Q: What does LDA give for L12 Fe3Ga (Pm-3m) (-1.5% uniaxial strain along [001])?
A: The magnetization M is 1.66 μB/atom.

When unstrained LaCo5 (P6/mmm) is measured, the saturation moment per atom is 1.21 μB.
Q: What does PBE give for CaCu5-type LaCo5 (+1.5% biaxial strain in the (0001) plane, other dimensions held)?
A: The magnetization M is 1.16 μB/atom.

Q: What does PBE give for Fe3Ni4Hg (Pmmm, no. 47)?
A: The magnetization M is 1.29 μB/atom.

Q: What does PBE+U give for CsMnF4 (P4/n)?
A: The magnetization M is 0.67 μB/atom.

In the lab, YCo3 (R-3m) shows a net moment of 0.45 μB/atom (by vibrating-sample magnetometry, on a powder).
Q: What does r2SCAN give for YCo3 (R-3m)?
A: The magnetization M is 0.96 μB/atom.

Task: estimate the PBEsol result for Cr2O3 (R-3c, no. 167) (-0.5% biaxial strain in the (11-20) plane).
Answer: magnetization M 0.00 μB/atom

Task: estimate the HSE06 result for CuIn2SnO6 (P-6m2, no. 187).
Answer: magnetization M 0.11 μB/atom

Task: estimate the rev-vdW-DF2 result for MoVS4 (P-6m2, no. 187) (+0.5% biaxial strain in the (0001) plane).
Answer: magnetization M 0.12 μB/atom

Task: estimate the PBEsol result for BaMnAu2 (P4/mmm, no. 123) (+0.5% biaxial strain in the (110) plane).
Answer: magnetization M 1.05 μB/atom

Task: estimate the PBE result for SrNi4Ge2 (I4/mcm, no. 140).
Answer: magnetization M 0.00 μB/atom

Task: estimate the PBEsol result for TiWCN (P3m1, no. 156) (-3% uniaxial strain along [0001], other dimensions held).
Answer: magnetization M 0.00 μB/atom

Q: What does PBE give for ordered Hf0.5Ti0.5N (P-6m2, no. 187) (-3% biaxial strain in the (10-10) plane)?
A: The magnetization M is 0.11 μB/atom.

Task: estimate the PBEsol result for TiVO4 (Pc, no. 7) (-1.5% uniaxial strain along [010]).
Answer: magnetization M 0.17 μB/atom

Q: What does r2SCAN give for cubic CsMnF3 (Pm-3m, no. 221)?
A: The magnetization M is 0.00 μB/atom.

Task: estimate the PBEsol result for SmCa (P4/mmm) (on the lattice of SmLa).
Answer: magnetization M 3.41 μB/atom

Q: What does PBE give for Co2AgAl2 (I4/mmm, no. 139) (remark: doubtful)?
A: The magnetization M is 0.46 μB/atom.

Q: What does BLYP give for CoCu (P63/mmc, no. 194)?
A: The magnetization M is 0.78 μB/atom.

When Fe0.5Ni0.5 (alloy, Fm-3m) is measured, the saturation moment per atom is 1.69 μB (experimental value quoted from Swartzendruber et al.).
Task: estimate the r2SCAN result for NiFe (Pm-3m, no. 221).
Answer: magnetization M 1.91 μB/atom

Task: estimate the LDA result for BiVS4 (P2/m) (+2% biaxial strain in the (100) plane).
Answer: magnetization M 0.00 μB/atom

Task: estimate the RPBE result for VPtSSe3 (P3m1).
Answer: magnetization M 0.21 μB/atom

Task: estimate the PBEsol result for TiTa8AlC6 (P-6m2, no. 187).
Answer: magnetization M 0.03 μB/atom

Task: estimate the PBE+D3(BJ) result for VSnS3Se (P21/m) (-0.75% uniaxial strain along [001]).
Answer: magnetization M 0.14 μB/atom

Task: estimate the rev-vdW-DF2 result for MnCl2 (C2/m, no. 12) (+1.5% shear strain between [010] and [100]).
Answer: magnetization M 0.00 μB/atom

Q: What does rVV10 give for CuF2 (Pbca) (+0.5% uniaxial strain along [100])?
A: The magnetization M is 0.00 μB/atom.